Computed values

Task: estimate the modified Tersoff (force field) result for elemental silicon (C2/m).
Answer: volume 21 Å³/atom
As measured, Si (Fd-3m) has a volume of 20.02 Å³/atom (diffraction).